DFT results

| compound | symmetry | method | formation energy [eV/atom] | expt. |
|---|---|---|---|---|
| CdCl2 | R-3m | r2SCAN+D4 | -1.42 | formation enthalpy -391.5 kJ/mol, or -1.353 eV/atom (298 K) |
| PbGaNbO6 | P312 | r2SCAN+rVV10 | -2.03 | - |
| Ni3RhGa3Ge | R3 | PBEsol | -0.49 | - |
| CaZrF6 | P-31c | r2SCAN+rVV10 | -4.12 | - |
| rhombohedral C<sub>6</sub>Ca<sub>2</sub>Mg<sub>3</sub>O<sub>18</sub>Rb<sub>2</sub> | R-3, #148 | HSE06+D3 | -2.17 | - |
| orthorhombic C<sub>4</sub>NiSc<sub>3</sub> | Immm, #71 | r2SCAN | -0.54 | - |
| tetragonal CuSn<sub>2</sub>Zr | P4/nmm, #129 | PBEsol | -0.38 | - |
| orthorhombic N<sub>2</sub>S<sub>2</sub>Tb<sub>2</sub>Ti | Cmce, #64 | PBEsol | -1.92 | - |
| orthorhombic BaPd<sub>2</sub>Si | Pnma, #62 | r2SCAN | -0.75 | - |
| monoclinic AcGdLa<sub>2</sub>O<sub>6</sub> | Pm, #6 | r2SCAN | -3.65 | - |
| trigonal Ga<sub>8</sub>Mg<sub>3</sub>O<sub>18</sub>Te | P3, #143 | r2SCAN | -2.12 | - |
| cubic BiCaPt | F-43m, #216 | r2SCAN+rVV10 | -0.81 | - |
| cubic BaIr<sub>2</sub>Pa | Fm-3m, #225 | r2SCAN | -0.11 | - |
| hexagonal Ga<sub>2</sub>Th | P6/mmm, #191 | PBE | -0.63 | Ga2Th (I41/amd): formation enthalpy -165.3 kJ/mol (298.15 K, high-temperature gallium solution calorimetry) |
| rhombohedral O<sub>3</sub>Tl<sub>2</sub>Zn<sub>2</sub> | R32, #155 | r2SCAN+rVV10 | -1.11 | - |
| tetragonal AlPtSr | P4/nmm, #129 | r2SCAN+rVV10 | -0.92 | - |
| hexagonal gallium mononitride | - | r2SCAN | -0.65 | formation enthalpy -160 kJ/mol, or -0.81 eV/atom (298 K, thermochemical tables) |
| triclinic AgCaO<sub>9</sub>P<sub>3</sub> | P-1, #2 | r2SCAN | -2.37 | - |
| half-Heusler NiSiZr | - | r2SCAN | -0.88 | - |
| orthorhombic Pd<sub>3</sub>RhSr<sub>2</sub>Y<sub>2</sub> | Pmm2, #25 | r2SCAN | -0.72 | - |
| tetragonal AsInNiO<sub>6</sub> | P4<sub>2</sub>nm, #102 | r2SCAN+rVV10 | -1.25 | - |
| PbSnTe2 | P4/nmm | r2SCAN+rVV10 | -0.38 | - |
| cubic europous oxide | Fm-3m, #225 | HSE06 | -2.74 | formation enthalpy -592 kJ/mol, or -3.068 eV/atom (298 K) |
| Cs3Rb4GdO5 | P1 | r2SCAN | -1.61 | - |